Simulation summary

PET-OMat-S (machine-learned potential) predicts that V$_2$TaNbC$_4$ in #10 has a lowest Γ-point phonon frequency excluding acoustic modes (imaginary reported as negative) of 70.84 cm⁻¹.
CAM-B3LYP gives LuInC3N6 in #161 a polycrystalline shear wave velocity of 2.701 km s⁻¹ and a θ$_D$^el of 367.7 K.
Stillinger-Weber (force field) predicts that Zn$_3$S$_2$Te in #156 (-1% isotropic strain within the (0001) plane) has a volume of 22.7 Å³ per atom.
MS2 gives Au7Pt in Fm-3m a D(E) averaged from about 0.2 eV below to about 0.2 eV above E$_F$ of 0.321 states/eV per atom.
r²SCAN+D3(BJ) predicts that Li$_2$CdSnS$_4$ in #121 (-1.5% isotropic strain within the (001) plane) has an average electronic part of the relative permittivity of 4.665, a long-wavelength index of refraction (isotropic average) of 2.160 and an extraordinary minus ordinary refractive index of -0.077.
r2SCAN gives ZrCuGe$_2$ in #129 a volume of 16.5 Å³ per atom.
r2SCAN predicts that Ag$_2$Zn$_3$ in #164 has a density of 7.932 g/cm³, an average distance from each atom to its closest neighbor of 2.581 Å, an a-axis length of 4.334 Å, a lattice parameter c of 5.299 Å and a mean distance between the silver site and the 11 closest atoms of 2.756 Å.
PBEsol gives AlTaO$_4$ in #216 a lowest Γ-point phonon frequency excluding acoustic modes (imaginary reported as negative) of 47.14 cm⁻¹.
revPBE0 predicts that Zn3CdSSeTe2 in #8 has a theoretical bandgap energy of 2.34 eV.
TASK gives Hg3ZnS3Te in R3m a theoretical bandgap energy of 0.82 eV.
PET-OMat-S (machine-learned potential) predicts that Y$_2$Co$_2$RhPb in #12 (remark: without LO-TO splitting) has a highest-frequency Γ mode without LO–TO splitting of 263 cm⁻¹.
LDA gives RuIn$_2$ in #70 (under an applied pressure of 3 GPa) a volume of 17.2 Å³ per atom.
PBEsol predicts that Cu2HgSiSeS2Te in Cm (-0.5% uniaxial strain along [100]) has a volume of 21.6 Å³ per atom.
PBEsol+D3(BJ) predicts that Zn$_5$S$_4$Te in #119 (remark: doubtful: it includes the strain energy of another functional's geometry) has a formation energy from the elements of -0.62 eV/atom.
PBEsol predicts that Zn2HgBeMg2Te4S2 in P1 has a bulk modulus K of 51 GPa.
PBEsol gives BaZn$_2$MgSi$_2$O$_8$ in #147 an elastic stiffness constant C$_{33}$ of 178.4 GPa, an elastic stiffness constant C$_{44}$ of 59.42 GPa, a ν$_{VRH}$ of 0.276, an aggregate compressional wave velocity V$_P$ of 6.526 km s⁻¹, a polycrystalline shear wave velocity of 3.630 km s⁻¹ and a θ$_D$^el of 531.9 K.
HSE06 gives CuPt-type InAlP$_2$ ([0001] axis strained by +2%, remaining dimensions unchanged) a theoretical minimum direct band gap of 2.202 eV. In experiments on Al0.5In0.5P (alloy, F-43m), the smallest direct gap is 2.69 eV (film, 5 K).
LDA gives Nb$_2$Co$_2$GaBi in #122 (remark: doubtful: it includes the strain energy of another functional's geometry) a formation energy from the elements of -0.29 eV/atom.
PET-OMat-S (machine-learned potential) predicts that Hg4RhNi in I4/mmm has a θ$_D$^el of 203.6 K.
PBEsol gives SrH$_2$CaO$_2$BrCl in #8 (remark: doubtful) a m$_h$* (harmonic average over directions) of 1.334 m0.
HSE06 gives Ni$_7$Au in #225 (remark: doubtful: the cells may be in different spin or electronic states, so their differences needn't come from the stated change) a magnetic moment of 0.91 μB/atom.
PET-OMat-S (machine-learned potential) gives Pd$_4$Se in #114 a lowest Γ-point phonon frequency excluding acoustic modes (imaginary reported as negative) of 60.29 cm⁻¹.
PBEsol gives SrPbF$_6$ in #149 (keeping the SrSnF$_6$ lattice) (remark: without LO-TO splitting) a highest-frequency Γ mode without LO–TO splitting of 531 cm⁻¹.
AM05 gives Cd$_2$Zn$_3$S$_4$Se in #119 a formation energy from the elements of -0.66 eV/atom.
WC predicts that HfVSi2O7 in C2 (at 4.5 GPa) has a highest spin moment of any atom of 2.478 μ_B.
PBEsol predicts that MnTe in P42/mnm (remark: not the ground state) has a volume of 31.9 Å³ per atom. Measurements on MnTe (P63/mmc) find a volume of 26.62 Å³/atom (diffraction).
PBEsol gives wurtzite MgS a volume of 22.5 Å³ per atom. In the lab, MgS (Fm-3m) shows a volume of 17.61 Å³/atom (diffraction).
r²SCAN+rVV10 gives NiAl4Si in P4/mmm a D(E) averaged from about 0.2 eV below to about 0.2 eV above E$_F$ of 0.279 states/eV per atom.
r2SCAN gives L12 YAl$_3$ a volume of 19.1 Å³ per atom.
PBEsol predicts that PbMg$_2$H$_6$ in #123 has an elastic stiffness constant C$_{13}$ of 36.74 GPa, an elastic stiffness constant C$_{33}$ of 74.60 GPa, an elastic stiffness constant C$_{44}$ of 14.87 GPa, a ν$_{VRH}$ of 0.308, an aggregate compressional wave velocity V$_P$ of 4.317 km s⁻¹ and a polycrystalline shear wave velocity of 2.274 km s⁻¹.
HSE06 predicts that Cu3In3SiSe8 in P-4 (on the lattice of Cu3Ga3SiSe8) (remark: without LO-TO splitting) has a highest-frequency Γ mode without LO–TO splitting of 459 cm⁻¹.
optB88-vdW gives Al$_2$PSb in #160 (uniaxial strain ε = +1.5% along [0001]) a theoretical bandgap energy of 0.45 eV.